How well do first-principles methods describe Gd2C (R-3m)?

Net moment. Calculations give 5.095 μB/atom with PBEsol, 5.18 μB/atom with r2SCAN+rVV10, 5.136 μB/atom with vdW-DF-cx+U, 5.09 μB/atom with vdW-DF-cx, 5.067 μB/atom with optB86b-vdW, 5.057 μB/atom with PBEsol+SOC, 5.165 μB/atom with r2SCAN, 5.136 μB/atom with PBEsol+U and 5.133 μB/atom with HSE06. Measurements give 5.2 μB (saturation moment per atom, anti-CdCl2-type layered rhombohedral, single crystal, 2 K, vibrating sample magnetometry).